Calculated properties

trigonal Bi2 Sb4 Se1 Te8 (P3m1) / PET-OMat-S+D3(BJ) (machine-learned potential) / c44 27.07 GPa / Hill-averaged Poisson ratio 0.275
orthorhombic Cr1 Mn3 Ni2 (Amm2) / PBEsol / R(589 nm) 72.55 % / 589 nm refractive index 3.790 / 193 nm refractive index 0.891
rhombohedral Al1 Ga4 N1 P4 (R3m), biaxially strained by -3% in the (0001) plane / r2SCAN / volume 17 Å^3/atom
trigonal Nb1 S1 Se5 Ti2 (P3m1), biaxially strained by +3% in the (0001) plane / HSE06 / DOS within ~0.2 eV of EF 0.306 states/eV per atom
Mg6Pd8BiAs (P2/m) / PET-OMAD-S (machine-learned potential) / compression modulus 105 GPa
orthorhombic Cu2 Ge1 Te4 Zn1 (Aem2) / MACE-MPA-0 (machine-learned potential) / G_VRH 17.33 GPa / Hill-averaged Young's modulus 45.98 GPa / highest phonon frequency at q = 0 for the cell used in the calculation 192.9 cm⁻¹ / configurational energy (I-42m ordering taken as zero) 3.590 meV per atom / Hill-averaged Poisson ratio 0.327 / longitudinal wave velocity of the polycrystalline aggregate 3.445 km/s
Ir2AgCu3Al2 (R3m), +2% biaxial strain in the (0001) plane / r2SCAN / lattice parameter a 4.330 Å / unit-cell parameter c 20.30 Å / calculated density 11.13 g/cc / average distance from each atom to its closest neighbor 2.498 Å / minimum distance from Ag to its nearest neighbors 2.544 Å / longest Ag–neighbour distance in the first coordination sphere 2.663 Å
orthorhombic Al6 As5 B1 P2 (Imm2) / PET-OMAD-S (machine-learned potential) (remark: without LO-TO splitting) / maximum zone-center phonon frequency (no LO-TO splitting) 575 cm⁻¹
orthorhombic Au1 Pd2 Sn2 (Pmma) / LDA / volume 18 Å^3/atom
BiInCl6 (R-3) / vdW-DF-cx (remark: without LO-TO splitting) / maximum zone-center phonon frequency (no LO-TO splitting) 281 cm⁻¹
cubic Ga2 Se1 Ti6 (Fm-3m) / r2SCAN / volume 18 Å^3/atom
tetragonal Ce3 N1 Zn1 (P4/mmm), cell parameters taken from La3ZnN / HSE06 / magnetic moment 0.6 μ_B/atom
Ge2SeTe (Pmn21) / r2SCAN+rVV10 / theoretical band gap Eg 0.5 eV
C11b NbSi2 (I4/mmm) / r2SCAN / volume 15 Å^3/atom; vs expt.: NbSi2 (P6222): volume = 14.60 Å³/atom (diffraction)
tetragonal Ni2 Ru1 W5 (P-4m2) / r2SCAN / volume 14 Å^3/atom
LiAg2InCl6 (R3) / r2SCAN-L (remark: doubtful: it includes the strain energy of another functional's geometry) / formation energy from the elements -1.2 eV per atom
PtCu5Al4 (P3m1), -2.4% biaxial strain in the (0001) plane / r2SCAN / lattice parameter a 2.646 Å / unit-cell parameter c 21.61 Å / calculated density 7.863 g/cc / average distance from each atom to its closest neighbor 2.569 Å / minimum distance from Al to its nearest neighbors 2.535 Å / longest Al–neighbour distance in the first coordination sphere 2.891 Å
C42H24N16Se2 (P-1) / optB86b-vdW (remark: doubtful: it includes the strain energy of another functional's geometry) / formation energy from the elements 0.2 eV per atom
Sr2SH2 (P-3m1), +6.75% shear strain between [1-100] and [0001] / vdW-DF-cx / theoretical direct gap Eg,dir 3.016 eV
VS (Fm-3m) / r2SCAN (remark: not the ground state) / largest on-site spin moment 2.654 μ_B
LiH3O2 (C2/m), -0.75% biaxial strain in the (001) plane / HSE06+D3 / longest O–neighbour distance in the first coordination sphere 1.003 Å / ε⊥ (normal to the (001) plane) 0.842 %
In5AlN3Sb3 (Amm2) / r2SCAN / formation energy from the elements 0.3 eV per atom
CoPtAl2 (R3) / HISS / DOS within ~0.4 eV of EF 0.339 states/eV per atom
AgAuCl4 (C2/m) / HSE06+D3 / theoretical band gap Eg 1.9 eV
orthorhombic S3 Se1 W6 (Amm2) / rVV10 / formation energy from the elements 0.0 eV per atom
Se2 Sn1 Zn1, ultrathin sheet, isotropic in-plane strain of +2.4% / r2SCAN (remark: doubtful) / E_vac − E_CBM 4.2 eV
tetragonal Au4 Mg3 Nb1 (P4/mmm) / r2SCAN / volume 17 Å^3/atom
orthorhombic C2 Cl4 N3 P1 (Cmcm), ε_[001] = -3%, uniaxial / LDA / theoretical band gap Eg 3.6 eV
PbGe4O9 (C2) / HSE12s / θD from the mean sound velocity 427.4 K
LaPdIn2Si (I4mm), +3.6% shear strain between [001] and [100] / MVS / DOS within ~0.2 eV of EF 0.274 states/eV per atom
rhombohedral As2 Ga5 P2 Sb1 (R3m) / r2SCAN / formation energy from the elements -0.4 eV per atom
triclinic C6H8B2O4 (P-1) / LDA (remark: doubtful) / harmonic mean of the directional hole effective masses 1.694 m0